Simulation summary

CoGeSTe (Cm, monoclinic) by BLYP (remark: doubtful: it includes the strain energy of another functional's geometry) => formation enthalpy 0.1 eV atom⁻¹
SnCdSe2 (Pmmn, orthorhombic) by rVV10 => formation enthalpy -0.4 eV atom⁻¹
Cd4SO3 (Cm, monoclinic) by PBEsol => formation enthalpy -0.9 eV atom⁻¹
ordered Hf1.5Ti0.5RuPtSb2 (C2, monoclinic) by LDA (remark: doubtful: it includes the strain energy of another functional's geometry) => formation enthalpy -0.8 eV atom⁻¹
ZnPt2Ga (I4/mmm) by HSE06 (remark: doubtful: it includes the strain energy of another functional's geometry) => formation enthalpy -0.7 eV atom⁻¹
Ba2SrIn2As2P2 (Cm, monoclinic) by PBEsol+D3 (remark: doubtful: it includes the strain energy of another functional's geometry) => formation enthalpy -0.8 eV atom⁻¹
Ba2AuAs (R-3m, rhombohedral) by SCAN (remark: doubtful: it includes the strain energy of another functional's geometry) => formation enthalpy -1.1 eV atom⁻¹
Ti5S4 (I4/m) by LDA (remark: doubtful: it includes the strain energy of another functional's geometry) => formation enthalpy -1.5 eV atom⁻¹
La2Pt2Hg (Immm) by PBEsol => formation enthalpy -0.9 eV atom⁻¹
ordered Sn0.4375Si0.5625 (R3m, rhombohedral) by PET-OMAD-S (machine-learned potential) => formation enthalpy 0.2 eV atom⁻¹
TiGaAl (P4/nmm, tetragonal) by r2SCAN => formation enthalpy -0.4 eV atom⁻¹
ordered HgS0.6Se0.2Te0.2 (R3m, rhombohedral) by r2SCAN+D3(BJ)-ATM => formation enthalpy -0.2 eV atom⁻¹
NbMoSe2Te2 (P3m1, trigonal) by BEEF-vdW (remark: doubtful) => formation enthalpy -0.5 eV atom⁻¹
KAuSi2 (P4/mmm, tetragonal) by r2SCAN => formation enthalpy 0.4 eV atom⁻¹
ZrSi (F-43m) by r2SCAN => formation enthalpy 0.3 eV atom⁻¹; vs experimental value: ZrSi (phase not stated): formation enthalpy -35.4 kcal/mol (298 K)
ordered MgTe0.25S0.5Se0.25 (Pmm2, orthorhombic) by PET-OMAD-S (machine-learned potential) => formation enthalpy -1.2 eV atom⁻¹
GdScCu2O2Te2 (P4mm, tetragonal) by PBEsol => formation enthalpy -1.8 eV atom⁻¹
CsKSe (R-3m, rhombohedral) by PBEsol => formation enthalpy -1.1 eV atom⁻¹
GaAl4N5 (Imm2) by N12 => formation enthalpy -1.1 eV atom⁻¹
InAl7N5As3 (Pm, monoclinic) by TM => formation enthalpy -0.5 eV atom⁻¹
Nb5Ge (Cmmm, orthorhombic) by revTPSS (remark: doubtful: it includes the strain energy of another functional's geometry) => formation enthalpy -0.2 eV atom⁻¹
V3TiC4 (Cmmm, orthorhombic) by vdW-DF3-opt1 => formation enthalpy -0.7 eV atom⁻¹
AuCu (R-3m, rhombohedral) by PBEsol => formation enthalpy 0.0 eV atom⁻¹; vs experimental value: AuCu (P4/mmm): formation enthalpy -18 kJ/mol (320 K)
Ba2SrPbTe2S2 (P2/m, monoclinic) by vdW-DF-cx => formation enthalpy -1.7 eV atom⁻¹